Calculated properties

GGA-PBE predicts that Mn2NiAuAs2 (R3m) (on the lattice of Mn2NiAuSb2) has a density of states within about 0.2 eV of the Fermi level of 0.257 states/eV per atom, a spin polarisation near the Fermi level of 72.87 % and a largest spin moment on one atom of 4.142 μB. MS2 gives In3PSb2 (Imm2) (+1.5% uniaxial strain along [100], other dimensions held) (remark: doubtful: so small a gap may close between the k-points) a calculated band gap of 0.03 eV. PW91 predicts that Ga2AlAs3 (P3m1) has a calculated smallest direct gap of 0.719 eV. GGA-PBEsol predicts that AgAsO2 (C2/m) has a hole mass (harmonic mean over directions) of 3.077 m_e. GGA-PBE gives a sheet of CdZnCl4 (+1% biaxial strain in its plane) a mean distance to the nearest neighbour of 2.529 Å, a height between the outermost atoms of 2.947 Å, a shortest distance from Cd to its first shell of neighbours of 2.652 Å and a longest distance from Cd to its first shell of neighbours of 2.717 Å. GFN1-xTB (tight binding) predicts that Mo3ReS8 (P-6m2) (+2.4% biaxial strain in the (0001) plane) (remark: doubtful: it relaxed to a cell whose proportions differ from the given one's by over 8%) has a density of states within about 0.4 eV of the Fermi level of 0.201 states/eV per atom, an energy relative to the unstrained cell of 11.93 meV/atom and a mean in-plane stress, positive in tension of 4.305 GPa. GGA-PBE predicts that murashkoite (iron(III) phosphide) (remark: doubtful) has a density of states within about 0.2 eV of the Fermi level of 0.229 states/eV per atom. r²SCAN predicts that HfNb2TiC4 (C2/m) (-1.5% biaxial strain in the (100) plane, other dimensions held) has a density of states within about 0.2 eV of the Fermi level of 0.304 states/eV per atom, an energy relative to the unstrained cell of 11.46 meV/atom and a mean in-plane stress, positive in tension of -11.06 GPa. LDA predicts that bismuth monotelluride (BiTe) (Fm-3m) (+0.5% biaxial strain in the (110) plane) has a volume of 32.7 Å³ per atom. In experiments on unstrained BiTe (Fm-3m), the volume is 33.85 Å³/atom (diffraction). optB86b-vdW predicts that CdInAlO4 (Imma) (+4.5% biaxial strain in the (001) plane) has a hole mass (harmonic mean over directions) of 1.474 m_e. TPSS predicts that BeMnN2 (P63/mmc) has a density of states within about 0.2 eV of the Fermi level of 0.337 states/eV per atom, a spin polarisation near the Fermi level of 96.38 % and a largest spin moment on one atom of 1.064 μB. PET-OMat-S (machine-learned potential) gives wurtzite CdO (P63mc) (+1% biaxial strain in the (11-20) plane) a lowest optical phonon at the zone centre (negative if imaginary) of 62.42 cm⁻¹.